First-principles data

Ba2YNbO6 (space group Fm-3m), -3% uniaxial strain along [111] / PBEsol / cell volume per atom 15 Å³/atom [expt.: unstrained Ba2YNbO6 (Fm-3m): volume = 14.99 Å³/atom (diffraction)]
Ni3Sn2Bi2 (space group Cm) / PET-OMat-S (machine-learned potential) / cell volume per atom 20 Å³/atom
Na2CaH2Cl2 (space group P4/mmm) / PBE+D3(BJ) / cell volume per atom 22 Å³/atom
LiRhSc2 (space group Fm-3m) / LDA / cell volume per atom 16 Å³/atom
WMoS4 (space group C2/m), external pressure of 1.5 GPa / GFN1-xTB (tight binding) / cell volume per atom 17 Å³/atom
NbTaC (space group R3m) / SevenNet-0 (machine-learned potential) / cell volume per atom 14 Å³/atom
BaCaMg4As4 (space group P2/m) / PET-OMat-S (machine-learned potential) / cell volume per atom 26 Å³/atom
GaAlAs2 (space group P3m1) / PET-MAD-S 1.6+D3(BJ) (machine-learned potential) / cell volume per atom 23 Å³/atom
Mg2Zn3O5 (space group R-3m), external pressure of 6 GPa / LDA / cell volume per atom 9 Å³/atom
VFeSb (space group F-43m) / r2SCAN / cell volume per atom 16 Å³/atom
CaMn4O8 (space group R-3m) / WC / cell volume per atom 12 Å³/atom
anti-ThCr2Si2-type La2BiO2 / PBEsol / cell volume per atom 23 Å³/atom